{"formula": "As4SeS", "sg": "P-3m1", "xc": "r2SCAN+D3(BJ)", "N(E) within ~0.4 eV of E_F [states/eV per atom]": 0.337}
{"formula": "MoNbS5Te3W2", "sg": "No. 6", "case": "biaxially strained by -3% in the (001) plane, cell otherwise fixed", "xc": "LDA", "N(E) within ~0.4 eV of E_F [states/eV per atom]": 0.349, "strain energy [meV per atom]": 24.62, "⟨σ_∥⟩ (tension positive) [GPa]": -7.347}
{"formula": "HfNbO8Ti2", "sg": "No. 8", "case": "+1.5% (001) biaxial strain", "xc": "r²SCAN", "remark": "doubtful", "N(E) within ~0.4 eV of E_F [states/eV per atom]": 0.348}
{"formula": "AlC4SiTa6", "sg": "No. 187", "xc": "r²SCAN", "N(E) within ~0.4 eV of E_F [states/eV per atom]": 0.319}
{"formula": "CdPbTi2", "sg": "No. 47", "xc": "PBE", "N(E) within ~0.4 eV of E_F [states/eV per atom]": 0.919}
{"formula": "Hf3N7Nb2Ta2", "sg": "No. 160", "xc": "PBE", "N(E) within ~0.4 eV of E_F [states/eV per atom]": 0.377}
{"formula": "FeS8V4", "sg": "No. 216", "xc": "r²SCAN", "remark": "doubtful", "N(E) within ~0.4 eV of E_F [states/eV per atom]": 0.574}
{"formula": "HfN2Zr", "sg": "No. 156", "xc": "PBE", "N(E) within ~0.4 eV of E_F [states/eV per atom]": 0.310}
{"formula": "CCa2Hg2S", "sg": "No. 174", "xc": "PBE", "N(E) within ~0.4 eV of E_F [states/eV per atom]": 0.304}
{"formula": "GeNiPt7Si7", "sg": "No. 6", "xc": "PBE", "N(E) within ~0.4 eV of E_F [states/eV per atom]": 0.279}
{"formula": "CdS", "sg": "P-6m2", "xc": "PBE+D3(BJ)", "N(E) within ~0.4 eV of E_F [states/eV per atom]": 0.179, "total energy per atom referenced to the wurtzite (B4) structure [meV per atom]": 262.4}
{"formula": "Ba2FeTaO6", "sg": "P4/mmm", "case": "no spin", "xc": "PBEsol", "remark": "doubtful", "N(E) within ~0.4 eV of E_F [states/eV per atom]": 0.598}
{"formula": "Ge7Pb5", "sg": "No. 143", "case": "keeping the Sn5Ge7 lattice", "xc": "LDA", "N(E) within ~0.4 eV of E_F [states/eV per atom]": 0.254}
{"formula": "MnO4V", "sg": "No. 14", "case": "+1.6% (010) biaxial strain", "xc": "LDA", "N(E) within ~0.4 eV of E_F [states/eV per atom]": 0.501, "spin polarisation in the vicinity of the Fermi level [%]": 7.42, "maximum local spin moment [μB]": 2.826}
{"formula": "WAl2", "sg": "I41/amd", "case": "at 4 GPa", "xc": "WC", "N(E) within ~0.4 eV of E_F [states/eV per atom]": 0.706}
{"formula": "MnNi3", "sg": "No. 123", "xc": "r²SCAN", "remark": "doubtful", "N(E) within ~0.4 eV of E_F [states/eV per atom]": 1.163}
{"formula": "HfN7Ti6", "sg": "No. 139", "case": "+2% (001) biaxial strain", "xc": "PBEsol", "N(E) within ~0.4 eV of E_F [states/eV per atom]": 0.420, "strain energy [meV per atom]": 15.54, "⟨σ_∥⟩ (tension positive) [GPa]": 12.31}
{"formula": "HfMn6Sn6", "sg": "No. 191", "case": "uniaxial [0001] strain of +1.5%", "lab value": "unstrained HfMn6Sn6 (P6/mmm): ordered moment 2.18 μB (powder, for Mn, 2 K, neutron diffraction)", "xc": "r²SCAN", "N(E) within ~0.4 eV of E_F [states/eV per atom]": 0.661, "spin polarisation in the vicinity of the Fermi level [%]": -36.57, "maximum local spin moment [μB]": 3.633}
{"formula": "Co4Fe2MnNi5", "sg": "No. 47", "case": "at 4 GPa", "xc": "PBEsol", "N(E) within ~0.4 eV of E_F [states/eV per atom]": 1.047, "spin polarisation in the vicinity of the Fermi level [%]": -10.41, "maximum local spin moment [μB]": 2.664}
{"formula": "AlN6P5", "sg": "No. 187", "xc": "r2SCAN+D3(BJ)", "N(E) within ~0.4 eV of E_F [states/eV per atom]": 0.260}
{"formula": "simple cubic tin", "xc": "LDA", "N(E) within ~0.4 eV of E_F [states/eV per atom]": 0.568}
{"formula": "CoNiRu2Si8", "sg": "No. 99", "case": "at 12 GPa", "xc": "SCAN", "N(E) within ~0.4 eV of E_F [states/eV per atom]": 0.350}
{"formula": "HfTi2Nb3N6", "sg": "C2/m", "case": "-1% uniaxial strain along [001]", "xc": "r²SCAN", "N(E) within ~0.4 eV of E_F [states/eV per atom]": 0.405}
{"formula": "Pd4S5Se3", "sg": "No. 146", "xc": "PW91", "N(E) within ~0.4 eV of E_F [states/eV per atom]": 0.579}
{"formula": "Ga3Te2S", "sg": "P3m1", "case": "P3m1 order with 33% unlike pairs", "xc": "r²SCAN", "remark": "doubtful: a label or description may not fit the structure that was computed", "N(E) within ~0.4 eV of E_F [states/eV per atom]": 0.391, "total energy minus that of the P-3m1 configuration in which 33% of pairs are unlike [meV per atom]": 0.010}
{"formula": "Al5Nb", "sg": "No. 167", "xc": "LDA", "N(E) within ~0.4 eV of E_F [states/eV per atom]": 0.294}
{"formula": "Pd3Sb", "sg": "I-4", "xc": "r²SCAN", "N(E) within ~0.4 eV of E_F [states/eV per atom]": 0.361}
{"formula": "InNiTi", "sg": "No. 38", "xc": "LDA", "N(E) within ~0.4 eV of E_F [states/eV per atom]": 1.025, "spin polarisation in the vicinity of the Fermi level [%]": 2.07, "maximum local spin moment [μB]": 0.472}
{"formula": "HfN5Nb2Ta2", "sg": "No. 139", "case": "I4mm site ordering, fraction of unlike pairs = 0%", "xc": "LDA", "N(E) within ~0.4 eV of E_F [states/eV per atom]": 0.354}
{"formula": "CuInSnO4", "sg": "Pmc21", "xc": "PBE", "N(E) within ~0.4 eV of E_F [states/eV per atom]": 0.192}
{"formula": "AuIn4Ni7", "sg": "No. 187", "case": "at 4 GPa", "xc": "PW91", "N(E) within ~0.4 eV of E_F [states/eV per atom]": 0.644}
{"formula": "orthorhombic PdS2", "sg": "Pbca", "case": "-0.5% biaxial strain in the (001) plane", "xc": "rev-vdW-DF2", "remark": "doubtful", "N(E) within ~0.4 eV of E_F [states/eV per atom]": 0.142}